- IrZrP in P6̄2m, No. 189: PBEsol volume 15 Å³ per atom
- Sn₂GePb₇ in R3m, No. 160: LDA volume 37 Å³ per atom
- BaMgAg2 in R-3m: HSE03 volume 29 Å³ per atom
- Hf₂NaN₃ in P3̄m1, No. 164: PBEsol volume 13 Å³ per atom
- Ag₃Rb₂FrSb₂ in R3̄m, No. 166: MS0 volume 36 Å³ per atom
- MgNa₂GeSe₄ in I4̄, No. 82, under 1 GPa: WC (remark: doubtful: it relaxed to a cell whose proportions differ from the given one's by over 8%) volume 25 Å³ per atom
- AlGa₃P₂Sb₂ in Cmm2, No. 35, under uniaxial strain of +1.5% in the [001] direction: r2SCAN volume 25 Å³ per atom
- MoPt2 in Fd-3m: r2SCAN volume 16 Å³ per atom [lab value: MoPt2 (Immm): volume 15.06 Å³/atom (diffraction)]